DFT results

PBE+D3(BJ) run on CdZnAsI [P3m1, trigonal] (remark: without LO-TO splitting) finished: highest zone-center phonon = 248 cm-1
WC run on wurtzite CdO (remark: without LO-TO splitting) finished: highest zone-center phonon = 435 cm-1 [measured: CdO (rocksalt, Fm-3m): highest zone-centre phonon 262 cm⁻¹ (infrared measurements)]
WC run on ZnMg [P4/mmm] (remark: without LO-TO splitting) finished: highest zone-center phonon = 231 cm-1
SevenNet-0 (machine-learned potential) run on Mn2PBr [R-3m] (remark: not the ground state; without LO-TO splitting) finished: highest zone-center phonon = 300 cm-1
SevenNet-l3i5 (machine-learned potential) run on HfMoC [P3m1, trigonal] (remark: without LO-TO splitting) finished: highest zone-center phonon = 555 cm-1
DFT (PBE) run on CsAlSTe [Pmm2, orthorhombic] (remark: without LO-TO splitting) finished: highest zone-center phonon = 386 cm-1
DFT (PBEsol) run on alpha-PbF2 [Pnma], +1.2% biaxial strain in the (001) plane (remark: without LO-TO splitting) finished: highest zone-center phonon = 347 cm-1 [measured: unstrained PbF2 (Fm-3m): highest zone-centre phonon 257 cm⁻¹ (300 K, Raman scattering)]
DFT-LDA run on CaFCl [P4/nmm], +1.5% biaxial strain in the (001) plane, other dimensions held (remark: without LO-TO splitting) finished: highest zone-center phonon = 345 cm-1
DFT (PBEsol) run on Pb2HfTiO6 [Pmm2] (remark: without LO-TO splitting) finished: highest zone-center phonon = 721 cm-1
MACE-MPA-0 (machine-learned potential) run on Sr3Ti2ZrO9 [P4/mmm] (remark: without LO-TO splitting) finished: highest zone-center phonon = 801 cm-1
DFT-LDA run on InBN2 [P-6m2, hexagonal] (remark: without LO-TO splitting) finished: highest zone-center phonon = 935 cm-1
SevenNet-l3i5+D3(BJ) (machine-learned potential) run on GaAlP2 [P3m1], at 1.5 GPa (remark: without LO-TO splitting) finished: highest zone-center phonon = 430 cm-1
PET-MAD-S 1.6 (machine-learned potential) run on RhPt [R-3m, rhombohedral], +1.6% biaxial strain in the (0001) plane (remark: without LO-TO splitting) finished: highest zone-center phonon = 227 cm-1
PET-OMat-S (machine-learned potential) run on RuNi3Cu2Al4 [P3m1, trigonal] (remark: without LO-TO splitting) finished: highest zone-center phonon = 378 cm-1
PET-OMAD-S (machine-learned potential) run on beta-Sn3N4 (remark: without LO-TO splitting) finished: highest zone-center phonon = 755 cm-1
DFT (PBEsol) run on pyrite-type GeO2, at 3 GPa (remark: without LO-TO splitting) finished: highest zone-center phonon = 697 cm-1 [measured: GeO2 (rutile, P42/mnm) at ambient pressure: highest zone-centre phonon 870 cm⁻¹ (single crystal, nonpolarized backscattering Raman)]
MACE-MPA-0+D3(BJ) (machine-learned potential) run on MgSiSb2O8 [Amm2, orthorhombic] (remark: without LO-TO splitting) finished: highest zone-center phonon = 886 cm-1
r2SCAN meta-GGA run on AuCNS [P63mc] (remark: without LO-TO splitting) finished: highest zone-center phonon = 2231 cm-1
PET-OMat-S (machine-learned potential) run on MgB2H8, sheet (remark: without LO-TO splitting) finished: highest zone-center phonon = 2581 cm-1
PET-OMAD-S (machine-learned potential) run on GeSn2N4 [Pm] (remark: without LO-TO splitting) finished: highest zone-center phonon = 823 cm-1
r2SCAN meta-GGA run on Sc3C2Cl [P-3m1, trigonal] (remark: without LO-TO splitting) finished: highest zone-center phonon = 628 cm-1
MACE-MPA-0 (machine-learned potential) run on L12 Ni3Fe [Pm-3m], at 7.5 GPa (remark: without LO-TO splitting) finished: highest zone-center phonon = 293 cm-1
Stillinger-Weber (force field) run on MoS2, sheet, on the lattice of MoSe2 (remark: without LO-TO splitting) finished: highest zone-center phonon = 502 cm-1
EAM (force field) run on Co3PdNi2 [P3m1] (remark: without LO-TO splitting) finished: highest zone-center phonon = 306 cm-1
PBE+D4 run on cubic diamond (C), -1.5% biaxial strain in the (001) plane, other dimensions held (remark: without LO-TO splitting) finished: highest zone-center phonon = 1348 cm-1 [measured: unstrained C (diamond, Fd-3m): highest zone-centre phonon 1332 cm⁻¹ (single crystal, Raman)]
MACE-MPA-0 (machine-learned potential) run on Ba3LaAs2 [Immm, orthorhombic] (remark: without LO-TO splitting) finished: highest zone-center phonon = 121 cm-1
PBE+D3 run on rock-salt LiCl (remark: without LO-TO splitting) finished: highest zone-center phonon = 183 cm-1 [measured: LiCl (Fm-3m): highest zone-centre phonon 201 cm⁻¹ (film, far-infrared transmission)]
PET-MAD-S 1.6 (machine-learned potential) run on Rb5CuSe3 [P-62m, hexagonal] (remark: without LO-TO splitting) finished: highest zone-center phonon = 182 cm-1
PET-OMat-S (machine-learned potential) run on Hf2ZrCN2 [I4/mmm, tetragonal] (remark: without LO-TO splitting) finished: highest zone-center phonon = 575 cm-1
DFT (PBE) run on CdAl2S4 [Fd-3m, cubic], on the lattice of CdAl2Se4 (remark: without LO-TO splitting) finished: highest zone-center phonon = 327 cm-1 [measured: unstrained CdAl2S4 (I-4): highest zone-centre phonon 446.9 cm⁻¹ (single crystal, Raman scattering at room temperature)]
DFT (PBE) run on CaGaSnH [P3m1, trigonal] (remark: without LO-TO splitting) finished: highest zone-center phonon = 1229 cm-1
DFT (PBE) run on Mg2ZrO4 [Fd-3m, cubic] (remark: without LO-TO splitting) finished: highest zone-center phonon = 742 cm-1